Simulation summary

Q: What does DFT (LDA) give for TlAlSe2 (space group I4/mcm) (on the lattice of TlGaSe2)?
A: The calculated E_g^dir is 0.163 eV.

Task: estimate the DFT-PBE result for BaSrHf2O6 (space group R3m).
Answer: calculated E_g^dir 3.698 eV

Task: estimate the WC result for scheelite SrWO4 (space group I41/a) (-1.5% biaxial strain in the (001) plane).
Answer: calculated E_g^dir 4.332 eV

Q: What does DFT-HSE06 give for a free-standing 2D crystal of HfSSe?
A: The calculated E_g^dir is 1.515 eV.

Task: estimate the DFT-HSE06 result for wurtzite AlN (space group P63mc).
Answer: calculated E_g^dir 5.553 eV
Experimentally, it has a band gap of 6.2 eV (wurtzite, 298 K).

Task: estimate the DFT-PBEsol result for HfCu2MgTe4 (space group #82).
Answer: calculated E_g^dir 1.260 eV

Task: estimate the DFT-HSE06 result for GaScN2 (space group #156).
Answer: calculated E_g^dir 3.539 eV

Task: estimate the HSE06@PBE result for Al4As3PO16 (space group I-4) (+3% uniaxial strain along [001], other dimensions held).
Answer: calculated E_g^dir 6.195 eV

Q: What does GW (G0W0@PBEsol) give for ZnMg3O4 (space group #221) ([001], [110] shear strain component = +0.75%)?
A: The calculated E_g^dir is 5.509 eV.

Q: What does SCAN give for TiZrSr2O6 (space group #38)?
A: The calculated E_g^dir is 3.559 eV.

Task: estimate the DFT-PBE result for kalsilite (AlKSiO4) (space group #173) (-2% (0001) biaxial strain).
Answer: calculated E_g^dir 4.900 eV

Task: estimate the HSE06@PBE result for K2SiF6 (space group #225) (+1% (111) biaxial strain).
Answer: calculated E_g^dir 10.37 eV
Measurements on unstrained K2SiF6 (Fm-3m) find an optical gap of 9.6 eV (powder, 7.3 K, exciton peak in synchrotron VUV luminescence excitation spectrum).

Task: estimate the PW91 result for Zr2SrBaO6 (space group #25) (-2% axial strain in the [100] direction).
Answer: calculated E_g^dir 3.660 eV

Task: estimate the GW (G0W0@PBEsol) result for cubic InP (space group #216) (+2% biaxial strain in (001), no Poisson relaxation).
Answer: calculated E_g^dir 0.861 eV
In experiments on unstrained InP (zincblende, F-43m), the band gap is 1.34 eV (298 K, direct).

Q: What does HSE06@PBE give for WSTe (space group #160)?
A: The calculated E_g^dir is 1.976 eV.

Task: estimate the DFT-PBEsol result for GaRb3O3 (space group #12) (in the unit cell of K3GaO3).
Answer: calculated E_g^dir 2.977 eV

Task: estimate the DFT (LDA) result for K4ZnP2 (space group C2221).
Answer: calculated E_g^dir 1.302 eV

Q: What does AM05 give for Pb3STe2 (space group #139)?
A: The calculated E_g^dir is 0.254 eV.

Q: What does DFT-HSE06 give for MoWSe2Te2 (space group #156) (-0.75% axial strain in the [11-20] direction)?
A: The calculated E_g^dir is 1.626 eV.

Task: estimate the HSEsol result for Ga3Sc2AlN6 (space group #156) (+2% axial strain in the [0001] direction).
Answer: calculated E_g^dir 2.882 eV

Task: estimate the PBE+D3(BJ) result for CdI2-type HfS2 (+2% biaxial strain in (0001), no Poisson relaxation).
Answer: calculated E_g^dir 1.786 eV

Task: estimate the GW (G0W0@PBE) result for Si2N2O (space group #36) (-2% (001) biaxial strain).
Answer: calculated E_g^dir 7.453 eV

Q: What does HSE06@PBE give for SrLaGaO4 (space group I4mm) (-1.5% biaxial strain in the (100) plane, other dimensions held)?
A: The calculated E_g^dir is 5.446 eV.

Q: What does mBJ give for Cd2TeSe (space group #115) (-1.2% (110) biaxial strain)?
A: The calculated E_g^dir is 1.601 eV.

Task: estimate the PBE+D3(BJ) result for AlNaRb2F6 (space group #225) (in the unit cell of K2NaAlF6).
Answer: calculated E_g^dir 7.825 eV

Task: estimate the DFT-PBEsol result for Ta2BaLi2O7 (space group #139) (in the unit cell of Li2SrTa2O7).
Answer: calculated E_g^dir 2.512 eV

Task: estimate the HSE06@PBE result for AlGaIn2O6 (space group #187) (-0.8% axial strain in the [0001] direction).
Answer: calculated E_g^dir 3.491 eV

Task: estimate the PBE+D3(BJ) result for zincblende CdS (space group #216).
Answer: calculated E_g^dir 1.119 eV
Experimentally, CdS (F-43m) has a band gap of 2.42 eV (sphalerite, 298 K).

Task: estimate the HSE06@PBE result for WO3 (space group #113) (+1.5% axial strain in the [110] direction).
Answer: calculated E_g^dir 3.067 eV
Experiment gives unstrained WO3 (P21/c) a smallest direct gap of 3.5 eV (direct optical gap, photoelectrochemical).

Q: What does HSE06@PBE give for willemite-II Si3N4 (space group #220) (-0.5% (111) biaxial strain)?
A: The calculated E_g^dir is 5.673 eV.
Experiment gives unstrained Si3N4 (c (cubic), Fd-3m) a band gap of 4.8 eV.

Task: estimate the PBE0@PBE result for HfSi3O8 (space group #10) (in the unit cell of GeSi3O8).
Answer: calculated E_g^dir 4.346 eV

Q: What does DFT-HSE06 give for a free-standing 2D crystal of MoSe2 (isotropic in-plane strain of -3%)?
A: The calculated E_g^dir is 2.296 eV.